rhombohedral AuPd in R3̄m, No. 166, biaxial ε∥ = +2.25%, (0001) plane / SevenNet-l3i5 (machine-learned potential) / energy relative to the unstrained cell 9.877 meV/atom / mean in-plane stress, positive in tension 4.032 GPa
orthorhombic MgSiAs₂O₈ in Amm2, No. 38 / HSE06@PBE / calculated band gap 4.15 eV
trigonal CdPbTe₂ in P3m1, No. 156 / DFT-PBEsol (remark: doubtful) / hole mass (harmonic mean over directions) 0.475 m_e
rhombohedral ordered Ga₀.₅In₁.₅O₃ in R3̄, No. 148 / DFT-PBE / volume 12.9 Å³/atom
rhombohedral ordered Sc₀.₅In₀.₅N in R3̄m, No. 166 / DFT (LDA) / hole mass (harmonic mean over directions) 0.409 m_e
tetragonal Al₄Mg in I4/mmm, No. 139 / DFT-PBE / volume 17.6 Å³/atom
Hg2SSe in P3m1 / DFT (r2SCAN) / volume 27.9 Å³/atom
CeHfO4 in C2/c / DFT-PBEsol (remark: doubtful) / mean electron effective mass 7.00 m_e
hexagonal GeTe in P6₃/mmc, No. 194 / DFT-PBEsol / density 6.337 g/cm³ / mean distance to the nearest neighbour 2.975 Å / lattice constant a 4.102 Å / lattice constant c 7.202 Å / shortest distance from Ge to another atom 2.975 Å; vs experimental value: GeTe (rhombohedral, low-temperature, R3m): density 6.2 g/cm³ (experimental density)
cubic MgSiNi₃ in Pm3̄m, No. 221 / revPBE / density of states within about 0.2 eV of the Fermi level 0.628 states/eV per atom
monoclinic RuLaBa₂O₆ in C2/m, No. 12 / DFT-PBEsol / net magnetic moment 0.30 μB/atom
MgS in P63mc / r2SCAN+D3(BJ)-ATM / volume 22.4 Å³/atom; vs experimental value: MgS (Fm-3m): volume 17.61 Å³/atom (diffraction)